First-principles data

Calculations on HoPt₃ (space group Pm-3m) with DFT-r2SCAN yield a volume of 17 Å³/atom. When it is measured, the volume is 16.78 Å³/atom (diffraction).
With r²SCAN+rVV10, we obtain for LiYbW₂O₈ (space group P2/c) a volume of 12 Å³/atom. Experimentally, LiYbW2O8 (P2/c) has a volume of 11.82 Å³/atom (diffraction).
Calculations on alpha-caesium chloride (space group Pm-3m) with DFT-HSE06 yield a volume of 36 Å³/atom. Experiment gives it a volume of 34.84 Å³/atom (diffraction).
Calculations on Cs₂Hg₆S₇ (space group P4₂nm) with MS2 yield a volume of 28 Å³/atom. When Cs2Hg6S7 (P42nm) is measured, the volume is 27.62 Å³/atom (215 K, diffraction).
Calculations on B19 TiPt (space group Pmma) with PET-OMat (a learned potential that was trained on PBE), at its own relaxed structure and not DFT's yield a volume of 16 Å³/atom. Experiment gives TiPt (Pm-3m) a volume of 16.26 Å³/atom (diffraction).
With BEEF-vdW, we obtain for MgNi₃C (space group Pm-3m) a volume of 11 Å³/atom.
With revTPSS, we obtain for NaCl-type terbium(III) nitride a volume of 15 Å³/atom. In experiments on it, the volume is 15.01 Å³/atom (diffraction).
Calculations on PrPt (space group Pnma) with DFT-r2SCAN yield a volume of 25 Å³/atom.
With r²SCAN-L, we obtain for YbCl2 (space group Pbca) a volume of 25 Å³/atom. Experiment gives it a volume of 25.61 Å³/atom (diffraction).
With r²SCAN+rVV10, we obtain for CeSn₃ (space group Pm-3m) a volume of 26 Å³/atom. Measurements on CeSn3 (Pm-3m) find a volume of 26.14 Å³/atom (diffraction).
Calculations on K₃SmGa₃B₁₂S₁₂I (space group P6₃22) with r²SCANh yield a volume of 21 Å³/atom. Experiment gives it a volume of 21.05 Å³/atom (293 K, diffraction).
With B3LYP, we obtain for olivine-type Mg₂GeSe₄ a volume of 25 Å³/atom.
With DFT-PBE, we obtain for Cs2SO4 (space group Pnma) a volume of 22 Å³/atom. When it is measured, the volume is 20.00 Å³/atom (diffraction).
With r²SCAN0, we obtain for spinel zinc iron oxide (space group Fd-3m) a volume of 11 Å³/atom. Experiment gives it a volume of 10.74 Å³/atom (diffraction).
Calculations on gallium monophosphide with vdW-DF-cx yield a volume of 20 Å³/atom. Experimentally, it has a volume of 20.24 Å³/atom (diffraction).
With BEEF-vdW, we obtain for yellow-phase caesium tin iodide a volume of 49 Å³/atom. As measured, it has a volume of 43.59 Å³/atom (300 K, diffraction).